| Compound | Space group | System | experimental value | Method | Remark | Result |
|---|---|---|---|---|---|---|
| InGaNAs | P3m1 | +2.4% biaxial strain in the (0001) plane, other dimensions held | - | DFT (PBEsol) | - | mean distance to the nearest neighbour 2.272 Å; shortest distance from In to its first shell of neighbours 2.178 Å; longest distance from In to its first shell of neighbours 2.178 Å |
| Ta4AlC3 MAX phase | - | -1.2% biaxial strain in the (0001) plane | - | r²SCAN+SOC | - | density of states within about 0.4 eV of the Fermi level 0.296 states/eV per atom |
| Fe-Co-Pd-Ni compound Fe3CoPd4Ni4 | Pmm2 | - | - | DFT (PBEsol) | - | longest distance from Co to its first shell of neighbours 2.566 Å |
| MnPtGa | F-43m | - | MnPtGa (P63/mmc): volume = 15.08 Å³/atom (diffraction) | DFT (PBE) | not the ground state | volume 18 Å³ per atom |
| Hf2VCN2 | I4mm | - | - | SCAN | not the ground state | magnetic moment 0.0 μB per atom |
| VMoSe4 | P-6m2 | - | - | PBE+D3(BJ) | - | volume 19 Å³ per atom |
| PbSi2C3 | I-4m2 | - | - | DFT (PBEsol) | - | formation energy 0.4 eV per atom |
| BiTaO2Se2 | Cmmm | - | - | DFT (r2SCAN) | - | theoretical band gap 0.0 eV |